Computed values

crystal, symmetry, case, experimental value, theory, remark, result
FePTe3, C2/m, "sheet, 2 layers", -, DFT (r2SCAN), doubtful, work function 4.85 eV
hcp copper, P6₃/mmc, "(0001) surface, 8.2 Å thick film", -, revPBE, -, density of states within about 0.2 eV of the Fermi level 0.370 states/eV per atom
inverse perovskite Sc₃AlN, -, "neutral Al-on-N antisite, relative to the pure elements, supercell of 40 atoms", -, DFT (PBEsol), -, formation energy 9.53 eV
tetragonal YScInN₃, I4mm, "(110) surface, 4.7 Å thick film", -, DFT (PBEsol), -, electron affinity 3.00 eV
rhombohedral GaAl₄As₅, R3m, "S incorporated on the As sublattice (site 2 of 5), sublattice concentration 1/15", -, PET-OMat-S (machine-learned potential), -, substitution energy -0.22 eV
tetragonal BaPbTi₂O₆, I4mm, -, -, DFT (r2SCAN), -, volume 13.0 Å³/atom
rhombohedral AgTlSe₂, R3m, "(112̄0) surface, 6.5 Å thick film", -, DFT (PBEsol), -, surface energy 0.28 J/m2
orthorhombic Ba₂ZrTiO₆, Amm2, "Ga incorporated on the Ti sublattice, sublattice concentration 1/4", "undoped Ba2ZrTiO6 (alloy, Pm-3m): band gap = 3.3 eV (diffuse reflectance)", RPBE, -, theoretical widest gap near the Fermi level 2.923 eV; theoretical gap between filled and empty levels 0.000 eV
In2O3, Pbcn, "(010) surface, 5.6 Å film", In2O3 (Ia-3): ionisation energy = 8.15 eV, DFT (PBEsol), -, ionization energy 6.19 eV
Mg3ZnO4, R-3m, "neutral Mg vacancy (site 2 of 2), 32-atom cell", -, WC, -, largest spin moment on one atom 0.212 μB
trigonal SnSi₃C₂Ge₂, P3m1, -, -, PET-OMat-S (machine-learned potential), without LO-TO splitting, highest zone-center phonon frequency 720 cm-1
trigonal MgZnTe₂, P3m1, "N incorporated on the Te sublattice (next to 3 Mg and 1 Zn), sublattice concentration 1/18", -, revPBE+D3(BJ), doubtful: it includes the strain energy of another functional's geometry, substitution energy 1.31 eV